Simulation summary

PBEsol predicts that orthorhombic Na<sub>2</sub>InSn (Pmmm) has a formation enthalpy of -0.1 eV/atom. r2SCAN gives tetragonal Nb<sub>4</sub>CoAl (P4/mcc) a cell volume per atom of 17 Å³/atom. PBEsol, at 300 K with vibrations gives Y3ThCoC3 (Imm2) a finite-temperature volume V at 300 K (DFT-PBEsol, vibrations included) of 18.06 Å³/atom. r2SCAN predicts that AcAgH3 (Pm-3m) has a formation enthalpy of -0.2 eV/atom. r2SCAN gives Ba2ZrGe2O8 (P4bm) a magnetic moment per atom of 0.0 Bohr magnetons per atom. a switching path (energies and Berry phases in r²SCAN) gives orthorhombic ZnGeN<sub>2</sub> an ideal switching field of 53.6 MV/cm. r2SCAN predicts that hexagonal Mg<sub>3</sub>InSb<sub>3</sub> (P6<sub>3</sub>mc) has a theoretical density of 4.50 g/cc, a cohesive energy of the solid of 2.51 eV/atom and a N(E<sub>F</sub>) of 0.144 per eV per atom. r2SCAN gives LiPdCd2 (Fm-3m) a cell volume per atom of 17 Å³/atom. r²SCAN+rVV10 predicts that cubic BaF<sub>2</sub> has a theoretical density of 4.97 g/cc, an E<sub>compound</sub> − E<sub>competing</sub> phases of -835 meV per atom and a cohesive energy of the solid of 5.56 eV/atom. As measured, it has a density of 4.88 g/cm³ (fluorite, single crystal, theoretical (X-ray) density) and a cohesive energy of 366.7 kcal/mol, or 5.301 eV per atom. HSE06, of the electrons alone, at long wavelengths predicts that BiH3F6 (R3) has a refractive index anisotropy (Δn) of 0.015 and an optical refractive index of 1.450. PBEsol gives cubic Rh<sub>2</sub>ZnIn (Fm-3m) a room-temperature resistivity of 4 micro-ohm cm. a learned potential gives cubic Rh<sub>2</sub>CoGa (Fm-3m) an energy of the lowest competing structure from a structure search relative to this crystal (both relaxed with an MLIP only) of 15 meV per atom. HSE06 predicts that trigonal LaSbSiO<sub>6</sub> (P312) has a calculated band gap of 5.8 eV. PBEsol predicts that tetragonal TiTc<sub>2</sub>Al<sub>2</sub> (I4/mmm) has a magnetic moment per atom of 0.0 Bohr magnetons per atom. r2SCAN gives monoclinic YInP<sub>2</sub>Se<sub>6</sub> (P2<sub>1</sub>) a theoretical density of 4.64 g/cc, an E<sub>compound</sub> − E<sub>competing</sub> phases of 80 meV per atom and a cohesive energy of the solid of 3.56 eV/atom. HSE06 gives tetragonal LiSbS<sub>2</sub> (I4<sub>1</sub>/amd) a magnetic moment per atom of 0.0 Bohr magnetons per atom. HSE06 predicts that orthorhombic CeHf<sub>2</sub>O<sub>6</sub> (Pca2<sub>1</sub>) has a calculated direct gap E<sub>g</sub>^dir of 3.58 eV. r2SCAN predicts that orthorhombic TaNbSn (Pnma) has a formation enthalpy of -0.1 eV/atom. HSE06 gives tetragonal CsPb<sub>2</sub>Nb<sub>3</sub>O<sub>10</sub> (P4/mmm) a calculated direct gap E<sub>g</sub>^dir of 3.49 eV, a bandgap calculated with spin–orbit coupling (SOC) of 2.52 eV, a theoretical density of 6.78 g/cc and an E<sub>compound</sub> − E<sub>competing</sub> phases of 11 meV per atom. r²SCAN+rVV10 gives trigonal ThMg<sub>2</sub>Ge<sub>2</sub> (P-3m1) a formation enthalpy of -0.6 eV/atom. HSE06 predicts that trigonal KSnSb (P3m1) has a calculated direct gap E<sub>g</sub>^dir of 0.73 eV. HSE06 predicts that trigonal CsSc(SO<sub>4</sub>)<sub>2</sub> (P-3) has a calculated direct gap E<sub>g</sub>^dir of 6.88 eV. r2SCAN gives orthorhombic BaIr<sub>2</sub>B<sub>2</sub> (Fddd) a magnetic moment per atom of 0.0 Bohr magnetons per atom. r2SCAN gives tetragonal YVO<sub>4</sub> (I4<sub>1</sub>/amd) a cell volume per atom of 13 Å³/atom. In the lab, it shows a volume of 13.28 Å³/atom (diffraction).